With HSE06@PBE, we obtain for SnHfSi2O8 (Pmmm) a calculated bandgap energy of 3.6 eV.

When BeF2 (phase not stated) is measured, the refractive index is 1.328 (at 589 nm). With DFT-PBEsol, we obtain for beryllium fluoride (Fm-3m, #225) a mean clamped-ion dielectric constant of 2.565, a direction-averaged n(0) of 1.602 and a birefringence Δn (n_e − n_o) of 0.000.

With HSE06@PBE, we obtain for BeBrCl (Ima2, #46) ([001] axis strained uniaxially by -1%) a calculated lowest direct bandgap of 7.054 eV.

With vdW-DF2, we obtain for NbWSe4 (C2/m) (+2% biaxial strain in the (100) plane, other dimensions held) (remark: doubtful) a D(E) averaged from about 0.4 eV below to about 0.4 eV above E_F of 0.473 states/eV per atom.

With LAK, we obtain for TiVC2 (R-3m, #166) a D(E) averaged from about 0.2 eV below to about 0.2 eV above E_F of 0.412 states/eV per atom and an average band velocity magnitude at E_F of 4.281 10⁵ m/s.

Calculations on HoMn4Ni8 (Fmm2, #42) with DFT-PBE yield a cell length a of 4.717 angstrom, a length of lattice vector b of 11.76 angstrom and a c lattice constant of 11.76 angstrom.

Calculations on PbCdSeTe (R3m) with DFT-PBEsol (remark: without LO-TO splitting) yield a maximum zone-center phonon frequency (no LO-TO splitting) of 131 cm^-1.

With DFT (LDA), we obtain for IrCo3 (Cmmm, #65) (biaxial ε_∥ = +3%, (001) plane) a magnetic moment per atom of 1.2 μ_B/atom.

In experiments on AlSb (F-43m), the Poisson's ratio is 0.33 (zincblende), the Knoop hardness is 4 GPa, the longitudinal speed of sound is 4.85 km/s (298 K), the transverse speed of sound is 2.84 km/s and the Debye temperature is 292 K (zincblende, 300 K). With DFT (LDA), we obtain for AlSb (F-43m) a Hill-averaged Poisson ratio of 0.276, an empirically estimated Vickers hardness of 4.478 GPa, a longitudinal wave velocity of the polycrystalline aggregate of 4.724 km/s, a speed of sound (shear waves, polycrystal) of 2.630 km/s and a Θ_D (elastic) of 284.4 K.

In the lab, SiO2 (P41212) shows an electronic permittivity of 2.2 (along c), a refractive index of 1.484 (low-cristobalite, at 589 nm, 298 K, synthetic, mean index, white light, immersion) and a size of the birefringence of 0.003 (β-cristobalite (low), at 589 nm). Calculations on alpha-cristobalite SiO2 (P41212) with DFT-PBEsol yield a lowest zone-center optical phonon frequency (negative if imaginary) of 43.92 cm^-1, a mean clamped-ion dielectric constant of 2.252, a direction-averaged n(0) of 1.501 and a birefringence Δn (n_e − n_o) of -0.004.

When As2O3 (Fd-3m) is measured, the volume is 16.98 Å³/atom (diffraction). Calculations on arsenolite (As2O3) (Fd-3m) with r2SCAN+D3(BJ) yield a V/N of 16 Å³ per atom.

Calculations on AlSc3O6 (R3, #146) with DFT-PBE yield a calculated bandgap energy of 4.4 eV.

Calculations on In3Al2BN6 (P3m1) with DFT-r2SCAN yield an average electron effective mass of 0.16 mₑ.

Calculations on ordered Sn0.5Si1.5GeC (Amm2, #38) with DFT-PBEsol yield a V/N of 16 Å³ per atom.

With r2SCAN+D3(BJ), we obtain for Cd2ZnCl6 (P-3m1, #164) (+4.5% strain along [11-20], no Poisson relaxation) an average nearest-neighbor distance of 2.557 angstrom, a shortest Cl nearest-neighbour distance of 2.443 angstrom and a longest Cl bond length in the first coordination shell of 2.652 angstrom.

Calculations on RuRhNiAl3 (P4mm, #99) with DFT-PBEsol (remark: doubtful: it includes the strain energy of another functional's geometry) yield a ΔH_f of -0.8 eV atom⁻¹.

With PBE+D3, we obtain for Mg3Cd2Zn3O8 (P3m1) (+3% uniaxial strain along [1-100], other dimensions held) an average electron effective mass of 0.19 mₑ.

With DFT-PBE, we obtain for Zr3S4 (Cmmm, #65) ((100) in-plane biaxial strain of +3%, no out-of-plane cell relaxation) an average nearest-neighbor distance of 2.631 angstrom, a shortest Zr nearest-neighbour distance of 2.626 angstrom and a longest Zr bond length in the first coordination shell of 2.688 angstrom.

With DFT-PBEsol, we obtain for Pb3SnRu2O9 (P4/mmm, #123) a ΔH_f of -1.1 eV atom⁻¹.

Calculations on Cs2ClBr (Fm-3m) with WC (remark: without LO-TO splitting) yield a maximum zone-center phonon frequency (no LO-TO splitting) of 99 cm^-1.

With GFN1-xTB (tight binding), we obtain for hexagonal divanadium nitride ([11-20] axis strained uniaxially by +1%) an E(ε) − E(0) of 0.701 meV per atom and a uniaxial stress σ (positive in tension) of 1.708 GPa.

With DFT-PBEsol, we obtain for a nanosheet of GeBi2Te4 (biaxial in-plane strain ε = +0.8%) a lowest zone-center optical phonon frequency (negative if imaginary) of 31.21 cm^-1.

With DFT-r2SCAN, we obtain for ordered CaBr1.5Cl0.5 (Pm, #6) (+2.4% strain along [001], no Poisson relaxation) a calculated lowest direct bandgap of 5.115 eV.

Calculations on Sc4AlInN6 (C2, #5) with DFT (LDA) yield a calculated lowest direct bandgap of 1.655 eV.

Calculations on LiEuErSe3 (C2/m, #12) with PBE+U yield a V/N of 25 Å³ per atom.

Experiment gives unstrained BaPtSi3 (BaNiSn3 type, I4mm) a band gap of 0 eV (a metal, no gap). With DFT-PBEsol, we obtain for BaPtSi3 (I4mm, #107) ([001] axis strained uniaxially by -0.5%) a calculated bandgap energy of 0.0 eV.

With MACE-MPA-0+D3(BJ) (machine-learned potential), we obtain for La2YAlO6 (P3m1, #156) (remark: without LO-TO splitting) a maximum zone-center phonon frequency (no LO-TO splitting) of 642 cm^-1.

With WC, we obtain for a sheet of HfVS2Se2 a calculated bandgap energy of 0.0 eV.

With PET-OMat-S (machine-learned potential), we obtain for Nb2RuC (P63/mmc) a ΔH_f of -0.3 eV atom⁻¹.

With GFN1-xTB (tight binding), we obtain for In6P5As (C222, #21) (biaxial ε_∥ = -0.8%, (001) plane) (remark: without LO-TO splitting) a maximum zone-center phonon frequency (no LO-TO splitting) of 347 cm^-1.

With DFT-PBE, we obtain for CdMnS2 (C2/m, #12) (biaxial ε_∥ = +2%, (001) plane) a cell length a of 6.656 angstrom, a length of lattice vector b of 3.826 angstrom, a c lattice constant of 6.182 angstrom, a density ρ of 4.883 g/cm³, an average nearest-neighbor distance of 2.659 angstrom and a shortest Cd nearest-neighbour distance of 2.768 angstrom.

With SevenNet-0 (machine-learned potential), we obtain for ordered Sn0.2Ge0.4Si0.4 (Cm, #8) (biaxial ε_∥ = +1.5%, (001) plane) a V/N of 25 Å³ per atom.